Calculated properties

1. Fe3Co3Ga2C in P4mm, under biaxial strain of +0.5% in the (001) plane: PBE electronic DOS in a window of about ±0.2 eV centered on the Fermi energy 0.663 states/eV per atom, spin polarization near EF -55.25 %, maximum local spin moment 2.468 μ_B
2. NbSe2 in P63/mmc: LDA electronic DOS in a window of about ±0.2 eV centered on the Fermi energy 0.858 states/eV per atom
3. In4NP2As in Amm2, under 8 GPa: PBE electronic DOS in a window of about ±0.2 eV centered on the Fermi energy 0.107 states/eV per atom
4. NiAs-type TiSb in P63/mmc, started as P63/mmc: PBEsol electronic DOS in a window of about ±0.2 eV centered on the Fermi energy 0.904 states/eV per atom, mean carrier speed at the Fermi energy 2.511 10⁵ m/s
5. TiNbRu2 in Fm-3m: r²SCAN+rVV10 (remark: doubtful) electronic DOS in a window of about ±0.2 eV centered on the Fermi energy 0.771 states/eV per atom
6. NiCu3 in Cmmm, under 3 GPa: r2SCAN electronic DOS in a window of about ±0.2 eV centered on the Fermi energy 0.475 states/eV per atom, mean carrier speed at the Fermi energy 5.854 10⁵ m/s
7. CuZr in Cm: LDA electronic DOS in a window of about ±0.2 eV centered on the Fermi energy 1.004 states/eV per atom
8. Co4AlGe in P-6m2, in the unit cell of Co4InGe: PBE electronic DOS in a window of about ±0.2 eV centered on the Fermi energy 1.856 states/eV per atom, spin polarization near EF -66.98 %, maximum local spin moment 1.411 μ_B
9. Pt2Pd2GeSi3 in Pm, (001) plane strained biaxially by -4.5%, remaining dimensions unchanged: LDA electronic DOS in a window of about ±0.2 eV centered on the Fermi energy 0.254 states/eV per atom, direction-averaged in-plane stress σip (positive for tension) -23.31 GPa
10. L11 CoPt: PBE electronic DOS in a window of about ±0.2 eV centered on the Fermi energy 1.086 states/eV per atom, mean carrier speed at the Fermi energy 3.856 10⁵ m/s, spin polarization near EF -65.89 %, maximum local spin moment 1.895 μ_B, ΔE relative to the CsCl-type structure -123.3 meV per atom; vs experiment: CoPt (P4/mmm): ordered moment 1.7 μB (powder, for Co, neutron diffraction)
11. Ti3NbIrCu5 in Amm2, under 8 GPa: vdW-DF-C09 electronic DOS in a window of about ±0.2 eV centered on the Fermi energy 0.541 states/eV per atom
12. HfZrW2Mo2 in Imm2, under 3 GPa: rev-vdW-DF2 electronic DOS in a window of about ±0.2 eV centered on the Fermi energy 0.484 states/eV per atom